Calculated properties

formula & symmetry & system & experiment & functional & remark & result \\
\hline
CsLiTeO4 & I-4 & Ta substituting for Te, 1 in 4 & - & PBE & - & total spin magnetic moment of the cell 0.999 μB; largest on-site spin moment 0.199 μB \\
rhombohedral perovskite lanthanum gallium oxide & - & - & LaGaO3 (orthorhombic perovskite, Pnma): band gap = 4.4 eV & PBE & - & calculated energy gap 3.3 eV \\
Ta1 W7 & P-4m2 & - & - & LDA & - & volume per atom 16 Å^3/atom \\
Hf1 O8 Si2 Zr1 & I-4m2 & - & - & PBE & - & formation enthalpy -3.1 eV per atom \\
1T-germanium(II) iodide & - & - & GeI2 (P-6m2): volume = 32.94 Å³/atom (diffraction) & LDA & - & volume per atom 33 Å^3/atom \\
GaAlBiAs & I212121 & - & - & PBEsol & - & enthalpy of mixing ΔH_mix from the P-4m2 end members GaAlBi2 and GaAlAs2 25.65 meV atom⁻¹ \\
fluorite-type cobalt disilicide(110) surface & Fm-3m & t_film = 7.5 Å & - & PBEsol & - & average nearest-neighbor distance 2.286 Å; slab thickness d between the centres of the outermost atoms 5.690 Å; closest atom–atom distance 2.281 Å \\
ordered InAs0.5P0.5 & P3m1 & - & - & SevenNet-0 (machine-learned potential) & - & c44 20.92 GPa; ν (Hill average) 0.303; longitudinal sound speed in the polycrystalline material 4.051 km s⁻¹; transverse elastic wave velocity in the polycrystal 2.154 km s⁻¹; Debye characteristic temperature from elastic data 236.6 K \\
In1 Pb1 Pt5 & P4/mmm & neutral Pb vacancy, 28-atom cell, μ_i = μ_i(pure element) & - & r2SCAN & doubtful: it includes the strain energy of another functional's geometry & ΔE_f 3.9 eV \\
Hf2CSn MAX phase & P6_3/mmc & neutral Sn-on-Hf antisite defect, cell size N_atoms = 32 & - & PBE & - & average DOS within approximately ±0.4 eV of the Fermi level 0.324 states/eV per atom \\
ordered Mg0.8Zn0.2O(100) surface & C2/m & t_film = 12.9 Å & - & LDA & doubtful: the gap is so narrow that the bands may be crossed or inverted & calculated energy gap 0.1 eV \\
Bi1 Sb1 Sn1 Te4 & C2/m & two-dimensional structure, 1L nanosheet & - & rVV10 & - & cleaving energy 0.4 J/m² \\
Cd2 Mg1 O6 Zn3 & P3m1 & - & - & PBE & - & unit cell dimension a 3.388 Å; unit-cell edge length c 16.67 Å \\
HfZrSi2 & Pmc21 & - & - & PBEsol & - & formation enthalpy -1.0 eV per atom \\
ordered Cd0.5Hg0.5Cl2 & C2/m & - & - & PBE+D3 & doubtful: it includes the strain energy of another functional's geometry & formation enthalpy -0.9 eV per atom \\
K1 La1 O6 Ti2 & I-42m & - & - & vdW-DF-cx & - & calculated min. direct gap 1.988 eV \\
brucite-type H2NiO2 & - & two-dimensional structure, 1L nanosheet & - & rev-vdW-DF2 & - & CBM depth below vacuum 1.9 eV \\
Li1 Na1 Nb1 O6 Ta1 & R3 & - & - & MACE-MPA-0 (machine-learned potential) & - & bulk modulus K 98 GPa \\
S3 Sb4 Se1 Te2 & Pm & two-dimensional structure, thickness of 2 layers & - & PBE+D3(BJ) & - & average nearest-neighbor distance 2.780 Å; z_max − z_min of the atomic positions 16.50 Å; average layer spacing d_avg 9.520 Å \\
L10 NiPd & - & - & - & revTPSS & - & magnetic moment per atom 0.6 μB per atom \\
Ge3 S1 Se1 Te1(010) surface & Cm & t_film = 4.0 Å & - & LDA & - & calculated energy gap 0.8 eV \\
Al1 O6 Sc2 Y1 & Cm & neutral Y-on-Sc antisite defect (site 1 of 2), 30-atom cell, μ_i = μ_i(pure element) & - & LDA & doubtful: it includes the strain energy of another functional's geometry & ΔE_f 0.3 eV \\
Ba2 Hf1 O6 Zr1 & P4/mmm & neutral Hf-on-Ba antisite defect, cell size N_atoms = 30 & - & PBEsol & - & average displacement of first-nearest-neighbor atoms away from the defect site -0.010 Å; largest displacement of a host atom 0.367 Å \\
lithium orthoantimonate(100) surface & I4/mmm & t_film = 10.4 Å & - & LDA & - & calculated energy gap 1.6 eV \\
ZrSnSSe3 & Cm & sheet, 1 layer & - & PBE+D3(BJ) & - & average nearest-neighbor distance 2.630 Å; z_max − z_min of the atomic positions 3.543 Å; unit cell dimension a 3.762 Å; lattice constant b 13.01 Å \\
Fe4 Ni1 & C2/m & - & - & EAM (force field) & - & volume per atom 11 Å^3/atom \\
ordered ZrSi1.5Ge0.5(100) surface & C2 & t_film = 4.5 Å & - & PBE & - & surface energy 1.3 J/m² \\
ordered Mg0.25Zn0.75O & P3m1 & substitutional Cu impurity at the Mg site, 1 out of 4 & - & PET-OMat-S (machine-learned potential) & - & substitution energy E_sub 4.9 eV \\
ordered Cd0.2Zn0.8S & R3m & - & - & PBEsol & - & conduction-band effective mass 0.16 m₀ \\
ordered Cs0.75Rb0.25H & Pm-3m & - & - & PBEsol & - & volume per atom 30 Å^3/atom \\
Cu1 La1 Si1 & P6_3/mmc & - & a = 4.265, c = 8.154 Å (diffraction) & PBEsol & - & unit cell dimension a 4.193 Å; unit-cell edge length c 8.165 Å \\
C1 Si6 Sn1 & R3m & substitutional Sb impurity at the C site, 1 out of 4 & - & PBE & - & average DOS within approximately ±0.4 eV of the Fermi level 0.127 states/eV per atom \\